Calculated properties

crystal & symmetry & case & theory & remark & computed E$_{g}$ [eV] & lab value \\
\hline
MgZn$_{5}$O$_{6}$ & P$\bar{3}$m1 & - & HSE06 & - & 3.13 & - \\
SnPbSeTe & C2 & - & PBEsol & - & 0.00 & - \\
cubic CsYbCl$_{3}$ & - & - & r2SCAN & - & 1.04 & - \\
Tl$_{2}$TeS$_{4}$ & I4/m & - & revM11 & - & 6.31 & - \\
ScZrTaO$_{6}$ & P4$_{2}$nm & +1.2% (001) biaxial strain & r2SCAN & - & 3.78 & - \\
ordered GeS$_{0.25}$Te$_{0.75}$ & R$\bar{3}$m & - & HSE06 & - & 0.46 & - \\
HfPt2S5Se & P3m1 & - & HISS & - & 1.33 & - \\
Sr2MgB2O6 & C2/m & - & DD-r2SCANH & - & 8.47 & optical gap 7.21 eV (single crystal, UV cut-off edge in transmission) \\
Pd$_{4}$AuIn & C2/m & pressurized to 6 GPa & HSE06 & - & 0.00 & - \\
cristobalite-type PNO & I2$_{1}$2$_{1}$2$_{1}$ & - & HSE06 & - & 6.79 & - \\
ScAl$_{3}$GeO$_{8}$ & Cm & - & HSE06 & - & 5.48 & - \\
Ni$_{3}$PtAl$_{4}$ & Pmmm & lattice parameters set to Ru$_{3}$PtAl$_{4}$ values & HSE12s & - & 0.00 & - \\
cadmium aluminum selenide & P$\bar{4}$2m & - & r2SCAN & - & 2.21 & CdAl2Se4 (I-4): band gap 3.08 eV (13 K, optical energy gap) \\
CuZnAl$_{4}$ & I4$_{1}$/amd & - & HSE06 & - & 0.00 & - \\
BaPdO$_{3}$ & P6$_{3}$mc & - & r2SCAN & - & 1.94 & - \\
TaTi$_{5}$C$_{3}$N$_{3}$ & P4mm & - & MS-B86bl & - & 0.00 & - \\
Ba$_{3}$InN$_{3}$ & P6$_{3}$/m & - & optB86b-vdW & - & 0.23 & - \\
LiZnInSe3 & P1 & - & sX-LDA & - & 2.10 & - \\
Mo$_{2}$ZrS$_{3}$Te$_{3}$ & P3m1 & - & HSE06 & - & 0.00 & - \\
ScRuSi & P$\bar{6}$2m & - & HSEsol & - & 0.00 & ScRuSi (Pnma): band gap 0 eV (a metal, no gap) \\
β-molybdenum disilicide & P6$_{2}$22 & - & AM05 & doubtful: the gap is so narrow that the bands may be crossed or inverted & 0.03 & - \\
ZrTi2N3 & P4/nmm & - & HSE06 & - & 0.00 & - \\
In$_{4}$N$_{2}$PAs & I$\bar{4}$ & +1.5% (001) biaxial strain & HSEsol & - & 0.31 & - \\
Ir2Si3 & P-3m1 & on the lattice of Co2Si3 & HSEsol & - & 0.00 & - \\